compound & symmetry & system & theory & atomic volume [Å³/atom] & expt. \\
\hline
Fe₂Pt₃Ni & C2/m & - & PET-OMat-S (machine-learned potential) & 13.8 & - \\
A15 Nb₃Si & - & +2% biaxial strain in the (001) plane & PBEsol & 16.6 & unstrained Nb3Si (Pm-3m): volume 18.79 Å³/atom (diffraction) \\
AlGaN₂ & P4/nmm & 2 + 2 superlattice & PBEsol & 8.9 & - \\
CsCuC2 & P42/mmc & - & r2SCAN & 28.0 & - \\
LiYS₂ & P4/mmm & - & r2SCAN & 20.2 & - \\
MgLaY & I4mm & - & BEEF-vdW & 31.5 & - \\
CsRbTeF₆ & P3 & - & LDA & 17.4 & - \\
Nb₄Au & Fmmm & - & r2SCAN & 17.8 & - \\
RbAlO2 & I-42d & - & r2SCAN & 15.5 & RbAlO2 (Fd-3m): volume 15.47 Å³/atom (diffraction) \\
GdRh2In & I4/mmm & - & HISS & 18.1 & - \\
ZnCdTe₂ & Pmn2₁ & - & r2SCAN & 32.2 & - \\
Zr₂TiS₃H₃I₃ & Cm & - & r2SCAN+D3(BJ) & 18.9 & - \\